Compound; Space group; Case; Functional; Remark; Result; experiment
PdAu2Sn4; C2/m; (110) surface plane, 11.7 Å thick film; DFT-PBEsol; -; surface energy γ 0.88 J m-2; -
AlBNP; P3m1; (11-20) surface, 7.9 Å film; DFT-HSE06; -; calculated smallest direct gap 2.597 eV; -
GaAl5; P-6m2; (11-20) surface plane, 4.3 Å thick film; DFT-PBEsol; doubtful; D(E) averaged from about 0.2 eV below to about 0.2 eV above EF 0.446 states/eV per atom; -
Ir3Ni; P-6m2; -; DFT-r2SCAN; -; calculated electronic band gap 0.00 eV; -
Y6ZnTe2; P-62m; tellurium-site sulfur (S_Te), 1 out of 6; DFT-r2SCAN; -; substitution energy E_sub 0.00 eV; -
Al4N3P; Cmc21; -; rVV10; -; "calculated largest spacing between adjacent energy levels near the Fermi level 1.866 eV; calculated gap between the highest occupied and lowest unoccupied levels 1.866 eV"; -
IrRhPt4Al8; P2/m; -; optB88-vdW; doubtful: it includes the strain energy of another functional's geometry; RhPt2Al4–IrPt2Al4 mixing energy (R-3m endmembers as reference) 0.498 meV per atom; -
Sr2AgCu3P4; P-4m2; neutral interstitial silver (Ag_i), calculated in a cell of 30 atoms; rev-vdW-DF2; -; D(E) averaged from about 0.4 eV below to about 0.4 eV above EF 0.320 states/eV per atom; -
Co2Pt2PdNi; P4mm; Ru substituting for Co (next to 4 Co and 8 Pt), 12.5% Ru; optB88-vdW; -; "D(E) averaged from about 0.4 eV below to about 0.4 eV above EF 1.287 states/eV per atom; spin polarization near the Fermi level -45.17 %; total magnetization of the cell 18.81 Bohr magnetons; highest spin magnetic moment among all atomic sites 1.869 Bohr magnetons"; -
BaNiGe; Pnma; germanium-site silicon (Si_Ge), 1 out of 8; DFT-HSE06; -; D(E) averaged from about 0.4 eV below to about 0.4 eV above EF 0.416 states/eV per atom; -
CaPtAs; P-6m2; (11-20) surface, 10.5 Å film; DFT-HSE06; -; calculated electronic band gap 0.00 eV; bulk CaPtAs (I41md): band gap = 0 eV (a metal, no gap)
Na4Zn2FeCuF12; Cm; -; DFT-r2SCAN; doubtful: it includes the strain energy of another functional's geometry; formation energy -2.63 eV/atom; -
Co3NiMn4; Im-3m; -; DFT-r2SCAN; -; V/N 11.7 Å3/atom; -
LiBeSb; Cmc21; lithium-site cadmium (Cd_Li), 1 out of 8; DFT-HSE06; doubtful: it includes the strain energy of another functional's geometry; substitution energy E_sub 2.75 eV; -
Rb2TeAt6; I4/m; (101) surface plane, 6.7 Å thick film; HSEsol; -; calculated electronic band gap 2.06 eV; -
Ba2SrIn; I-4; -; PET-OMat-S (machine-learned potential); -; "VRH shear modulus G 4.47 GPa; E_Hill 12.07 GPa; C11 16.27 GPa; C12 12.35 GPa; C13 11.18 GPa; C33 20.15 GPa"; -